| compound | symmetry | theory | volume [Å³ per atom] | experimental value |
|---|---|---|---|---|
| ZrCuRbSe3 | Cmcm | DFT-PBE | 26 | - |
| NiLuSi3 | Cmmm | vdW-DF2 | 17 | - |
| alpha-vanadium pentoxide | - | rVV10 | 13 | volume = 12.91 Å³/atom (diffraction) |
| Heusler SnMnRh2 | - | DFT (LDA) | 14 | volume = 15.20 Å³/atom (diffraction) |
| chalcocyanite (copper sulfate) | - | HSEsol | 11 | volume = 11.30 Å³/atom (diffraction) |
| ZnNa2Ge2S6 | Cc | DFT (r2SCAN) | 23 | volume = 22.68 Å³/atom (293 K, diffraction) |
| chalcopyrite silver gallium selenide | I-42d | DFT (LDA) | 23 | volume = 24.42 Å³/atom (diffraction) |
| cubic Laves phase lanthanum dialuminide | Fd-3m | LAK | 23 | - |